r²SCAN+rVV10 gives Zn2SeTe [P3m1, #156] a CBM effective mass of 0.13 m₀. GFN1-xTB (tight binding) predicts that fluorite RuO2 has a mean atomic volume of 10 Å^3/atom. In experiments on RuO2 (P42/mnm), the volume is 10.45 Å³/atom (diffraction). GGA-PBE gives HfZr3O8 [Pmm2, #25] (+3% biaxial strain in (010), no Poisson relaxation) a mean NN distance of 2.074 angstrom, a minimum distance from O to its nearest neighbors of 2.062 angstrom and a longest O–X distance (X = first-shell neighbor) of 2.098 angstrom. GGA-PBE gives LuCrAsS [P4/nmm, #129] a DOS near E_F (about ±0.2 eV) of 0.263 states/eV per atom and a largest atomic spin magnetic moment of 2.838 μ_B.